Formula & Space group & System & Theory & Remark & net spin moment [μ_B/atom] & measured \\
\hline
Ba$_{2}$FeIr$_{4}$Ge$_{3}$ & P-4m2 & - & LAK & - & 0.4 & - \\
TiFe$_{2}$Al & P4/mmm & - & DFT (PBEsol) & - & 0.2 & TiFe2Al (phase not stated): saturation moment per atom = 0.0275 μB (4.2 K) \\
MnRh$_{5}$Ni$_{2}$ & I4/mmm & - & r2SCAN meta-GGA & - & 0.7 & - \\
TaCr$_{2}$AlC$_{2}$ & P6$_{3}$/mmc & - & DFT (PBEsol) & - & 0.4 & - \\
FePd$_{4}$Ni$_{4}$ & I4/mmm & biaxially strained by -3% in the (110) plane & BEEF-vdW & - & 0.8 & - \\
tetragonal Rh$_{2}$CoSb & - & - & PBEsol+SOC & - & 0.5 & saturation moment per atom = 0.65 μB (tetragonal D0_22 Heusler, single crystal, 2 K, magnetometry) \\
cubic lanthanum orthoferrite & - & - & LAK & - & 0.9 & LaFeO3 (orthorhombic perovskite, Pnma): saturation moment per atom = 0.0088 μB (single crystal, in a saturating field, weak ferromagnetic moment of canted antiferromagnet) \\
LiRuBi$_{2}$O$_{6}$ & R3 & - & TASK & not the ground state & 0.3 & - \\
Ti2VTe4 & P-1 & +0.8% biaxial strain in the (001) plane & DFT (PBEsol) & - & 0.0 & - \\
C14H20MnN2S10 & P-1 & - & optB88-vdW & - & 0.1 & - \\
MnNi$_{5}$Ga$_{6}$ & Immm & - & DFT (PBEsol) & not the ground state & 0.2 & - \\
Nb$_{2}$Re$_{2}$Se$_{5}$Te$_{3}$ & P3m1 & - & GAM & - & 0.1 & - \\
Pt5Ni3 & I-4m2 & - & DFT (PBEsol) & - & 0.4 & - \\
KRbMnF$_{5}$ & Pmmm & - & vdW-DF2 & - & 0.5 & - \\
TiAlCu3 & R3m & R3m order with 57% unlike pairs & BEEF-vdW & - & 0.1 & - \\
CoAgPtNiAl$_{4}$ & Pmmm & - & rMS-RPBEl & - & 0.1 & - \\
CoRu$_{5}$Sn$_{6}$ & C2/m & biaxially strained by -1.2% in the (001) plane & PBEsol+SOC & doubtful & 0.2 & - \\
Ba$_{4}$ZrTaRu$_{2}$O$_{12}$ & R-3m & biaxially strained by +1% in the (0001) plane & HSE06 hybrid DFT & - & 0.1 & - \\
Ca2MgRhO6 & R-3 & -3.6% biaxial strain in the (0001) plane, other dimensions held & DFT (PBEsol) & not the ground state & 0.0 & - \\
Ru$_{5}$Co$_{3}$PtNi & P4mm & in the Fe$_{5}$Co$_{3}$PtNi lattice & DFT-LDA & - & 0.3 & - \\
FeRu4In5 & P4/mmm & at 7.5 GPa & r2SCAN meta-GGA & - & 0.3 & - \\
Co7Rh & Imm2 & - & r2SCAN meta-GGA & - & 1.7 & - \\
CrFCl$_{2}$ & Immm & biaxially strained by +2% in the (001) plane & rev-vdW-DF2 & - & 0.8 & - \\
AgNi2IO6 & R3 & - & GAM & not the ground state; doubtful & 0.0 & - \\